[HSE06] KCoS2 (space group R3m) (remark: without LO-TO splitting): highest optical phonon frequency at Γ = 378 1/cm
[PBEsol] BaC2 (space group C2/m) (remark: without LO-TO splitting): highest optical phonon frequency at Γ = 1858 1/cm [measured: BaC2 (I4/mmm): highest zone-centre phonon = 1832 cm⁻¹ (powder)]
[MACE-MPA-0 (machine-learned potential)] NbHf2SiC4 (space group P3m1) (remark: without LO-TO splitting): highest optical phonon frequency at Γ = 555 1/cm
[PBEsol] SrClBr (space group R-3m), +1% biaxial strain parallel to (11-20), zero out-of-plane strain (remark: without LO-TO splitting): highest optical phonon frequency at Γ = 168 1/cm
[MACE-MPA-0 (machine-learned potential)] Ta2BeNb3 (space group R-3m) (remark: without LO-TO splitting): highest optical phonon frequency at Γ = 439 1/cm
[r2SCAN] A15 V3Pt (space group Pm-3n), (001) in-plane biaxial strain of +1.6% (remark: without LO-TO splitting): highest optical phonon frequency at Γ = 269 1/cm
[HSE06] MoPt2 (space group Immm), (100) in-plane biaxial strain of -1.6% (remark: without LO-TO splitting): highest optical phonon frequency at Γ = 202 1/cm
[PBEsol] HfNb3P2 (space group I4mm) (remark: without LO-TO splitting): highest optical phonon frequency at Γ = 380 1/cm
[r²SCAN+D3(BJ)] InGa7Se6S2 (space group P3m1), -2% uniaxial strain along [11-20] (remark: without LO-TO splitting): highest optical phonon frequency at Γ = 334 1/cm
[PET-OMat-S (machine-learned potential)] ScNiGe (space group P63mc) (remark: without LO-TO splitting): highest optical phonon frequency at Γ = 276 1/cm
[r2SCAN] KAlS2 (space group R-3m) (remark: without LO-TO splitting): highest optical phonon frequency at Γ = 426 1/cm
[PET-OMat-S (machine-learned potential)] LaTi2InC (space group P4/mmm), with the lattice vectors of LaTi2AlC (remark: without LO-TO splitting): highest optical phonon frequency at Γ = 524 1/cm